Calculated properties

* Ta3Mn (P4/mmm): r2SCAN+rVV10 atomic volume 16 Å³ per atom
* Ag2ScSn (P4/mmm): GGA-PBEsol ΔHf -0.3 eV/atom
* lithium peroxide (P4_2/mnm), under 10 GPa pressure: GGA-PBEsol theoretical E_gap 3.2 eV; vs experimental value: LiO (P63/mmc) at ambient pressure: optical gap = 3.0 eV (powder, 295 K, UV/Vis diffuse reflectance)
* In5GaS8 (I-4), uniaxially strained by -2% along [110]: PET-OMAD-S (machine-learned potential) (remark: doubtful: this method may have relaxed the cell to another structure than the given one) lowest q = 0 optical phonon frequency ν_opt (minus sign if imaginary) 30.05 cm⁻¹
* Sr2Sc3InO8 (Cm), +2.25% biaxial strain in the (100) plane: B3LYP theoretical E_gap 5.0 eV
* Sn3CuO4 (Amm2): rVV10 lowest q = 0 optical phonon frequency ν_opt (minus sign if imaginary) 64.44 cm⁻¹
* Ge3S2Se4 (P-3m1): rVV10 lowest q = 0 optical phonon frequency ν_opt (minus sign if imaginary) 19.75 cm⁻¹
* AgBiSeF2 (Cmcm): r²SCAN atomic volume 22 Å³ per atom
* WMo2Ni (I4/mmm): r²SCAN density of states N(E) averaged over approximately EF ± 0.2 eV 0.853 states/eV per atom, average Fermi velocity 4.027 10⁵ m/s
* Rb2OsO2F4 (C2/m), strained +2.25% in shear between [010] and [100]: r²SCAN ΔE vs. the undeformed cell 0.435 meV atom⁻¹, τ 0.378 GPa
* CsCuI2 (P4/nmm): HSE (remark: without LO-TO splitting) highest phonon wavenumber at q = 0 (without LO–TO splitting) 151 cm⁻¹
* PtSe2Cl6 (P-1): HSE06+D3(BJ) (remark: doubtful) harmonic mean of the directional hole effective masses 1.337 mₑ
* Pb2HfNbO6 (R3m): r2SCAN+rVV10 ΔHf -2.5 eV/atom
* CuGeAsTe (R3m), fixed CuSiAsTe cell: LDA theoretical E_gap 0.0 eV
* NiAs-type scandium monotelluride, (11-20) biaxial strain, ε = +2%: HISS theoretical E_gap 0.0 eV
* silver hexathiohypodiphosphate (Imm2): HSEsol density of states N(E) averaged over approximately EF ± 0.2 eV 0.061 states/eV per atom, arithmetic mean of the Voigt and Reuss shear moduli 17.46 GPa, VRH-averaged elastic modulus E 47.94 GPa, ν_VRH 0.373, vL (polycrystal) 4.339 km s⁻¹, transverse elastic wave velocity in the polycrystal 1.954 km s⁻¹
* Ca2RuZn3 (R-3m): GGA-PBEsol atomic volume 18 Å³ per atom
* GeSi2C3 (Cm), (001) biaxial strain, ε = -1%: GGA-PBEsol cell parameter a 10.33 Å, unit-cell edge length b 3.098 Å, lattice parameter c 4.590 Å, crystallographic density Dx 4.119 g cm⁻³, average nearest-neighbor distance 1.751 Å, shortest Si–X distance (X in the first shell) 1.894 Å
* Co2RuSi2 (I4/mmm), (001) biaxial strain, ε = +1%: HSE theoretical E_gap 0.0 eV
* Zr2Au3 (P4/nmm): HSE12s theoretical E_gap 0.0 eV
* TiPtNi2 (P4/mmm): r2SCAN+SOC density of states N(E) averaged over approximately EF ± 0.2 eV 0.291 states/eV per atom
* SrZnPtO4 (P2/m): r2SCAN+D3(BJ) highest Γ-point phonon frequency of the simulation cell 558.7 cm⁻¹, excess enthalpy over a mechanical mixture of Cmmm Zn2PtO4 and Cmmm Sr2PtO4 -33.37 meV atom⁻¹
* Sn2PbSi5 (P-42m): HSE lowest q = 0 optical phonon frequency ν_opt (minus sign if imaginary) 61.21 cm⁻¹
* orthorhombic barium indate: HSE atomic volume 17 Å³ per atom; vs experimental value: volume = 16.97 Å³/atom (diffraction)
* YCu4Ga (Cmmm): HSE theoretical E_gap 0.0 eV
* RbLiZnS2 (I-4m2): r²SCAN theoretical E_gap 3.1 eV
* VSi (P213), on the lattice of CrSi: WC theoretical E_gap 0.0 eV
* beryllium sulfide (P-3m1), (0001) biaxial strain, ε = -2%: DD-PBE0 theoretical E_gap 5.1 eV; vs experimental value: unstrained BeS (F-43m): band gap = 5.5 eV
* ScAl3N4 (Pm): GGA-PBEsol atomic volume 11 Å³ per atom
* ZrTi2SSe5 (P3m1), fixed ZrSn2SSe5 cell: HSE theoretical E_gap 0.9 eV
* Rb2LiAlH6 (P-3m1): HSE theoretical E_gap 3.6 eV
* Ba4BiCl5 (Immm): N12 (remark: doubtful: it includes the strain energy of another functional's geometry) ΔHf -2.0 eV/atom